compound	space group	system	functional	remark	result	measured
TiC	P-6m2	-	PET-OMat-S (machine-learned potential)	doubtful: the cell is unstable against strain in DFT	elastic constant C11 379.4 GPa; elastic constant C12 72.04 GPa; elastic constant C13 150.9 GPa; elastic constant C33 449.4 GPa; elastic constant C44 -30.31 GPa	-
Au6ZnGa	Cmmm, orthorhombic	sheared by +0.75% between the [010] and [100] axes	BEEF-vdW	-	density of electronic states g(E) within roughly 0.2 eV on either side of the Fermi level 0.310 states/eV per atom; elastic strain energy 0.105 meV atom⁻¹; shearing stress 0.217 GPa	-
W8Al	Immm, orthorhombic	-	DFT-r2SCAN	-	theoretical bandgap energy 0.00 eV	-
NaLa2TlS4	P2/m, monoclinic	-	DFT-PBEsol	doubtful	electron band mass 0.85 m_0	-
TiMo2TaS8	P-6m2, hexagonal	-0.8% uniaxial strain parallel to [1-100]	rev-vdW-DF2	-	density of electronic states g(E) within roughly 0.4 eV on either side of the Fermi level 0.308 states/eV per atom; elastic strain energy 0.719 meV atom⁻¹; uniaxial stress (tension positive) -1.394 GPa	-
Hf4Co3Au	Pm, monoclinic	at the lattice parameters of Hf4Pt3Au	DFT-HSE06	-	theoretical bandgap energy 0.00 eV	-
spinel cadmium chromium selenide	Fd-3m, cubic	-	DFT-PBEsol	-	theoretical bandgap energy 0.15 eV	band gap 1.3 eV (300 K)
Zr3TaSi2	P-3m1	-	DFT-PBEsol	-	theoretical bandgap energy 0.00 eV	-
Co4PdPt	Cm, monoclinic	FM spin arrangement	DFT-PBEsol	-	magnetic moment per atom 1.26 Bohr magnetons per atom	-
Al4B2As5Sb	P3m1	on the lattice of Ga4B2As5Sb	SevenNet-0 (machine-learned potential)	-	bulk modulus K 70 GPa	-
PtAl3	P6_3/mmc, hexagonal	-	DFT (LDA)	-	cell volume per atom 15.5 A^3/atom	-
MgPb3Sn2Se6	P3m1	-	SCAN	-	theoretical lowest direct bandgap 0.270 eV	-
NaCu2LaP2	P-3m1	-	DFT-PBEsol	-	density of electronic states g(E) within roughly 0.2 eV on either side of the Fermi level 0.133 states/eV per atom	-
K2ZrPoO6	Fm-3m, cubic	-	DSH	-	theoretical bandgap energy 3.05 eV	-
RuAg2Cu3	P3m1	+1.2% biaxial strain in the (0001) plane	MACE-MPA-0 (machine-learned potential)	-	elastic strain energy 3.301 meV atom⁻¹; direction-averaged in-plane stress σ_ip (positive for tension) 2.950 GPa	-
ErFeAl	Amm2	-	DFT-PBE	-	cell volume per atom 17.7 A^3/atom	-
In5C3N	P6_3mc, hexagonal	-	DFT-PBEsol	without LO-TO splitting	maximum zone-center phonon frequency (no LO-TO splitting) 560 cm^-1	-
W5Ag3	Cmm2, orthorhombic	-	r2SCAN+SOC	-	density of electronic states g(E) within roughly 0.2 eV on either side of the Fermi level 0.526 states/eV per atom	-
MnFeCo20Pt2	Amm2, orthorhombic	-	DFT-HSE06	-	density of electronic states g(E) within roughly 0.4 eV on either side of the Fermi level 0.335 states/eV per atom; spin polarization near the Fermi level -32.54 %; maximum atom-resolved spin moment 3.668 μ_B	-
NbRu5CoAl5	I-4m2, tetragonal	-	SevenNet-l3i5 (machine-learned potential)	-	cell volume per atom 13.9 A^3/atom	-
C10H10F6IN2P	C2/m	-	DFT (LDA)	doubtful	orientationally averaged effective hole mass (harmonic average) 1.618 m_0	-
AgAlClBr3	P1	-	MS2	-	electron band mass 0.42 m_0	-
monoclinic ZrO2	P21/c	-	DFT-HSE06	doubtful	electron band mass 1.56 m_0	-
RbAuC2	P4/mmm	-	PET-MAD-S 1.6+D3(BJ) (machine-learned potential)	-	isotropic shear modulus μ (Hill approximation) 16.70 GPa; E_VRH 43.65 GPa; elastic constant C11 28.57 GPa; elastic constant C12 17.91 GPa; elastic constant C13 -0.48 GPa; elastic constant C33 391.4 GPa	-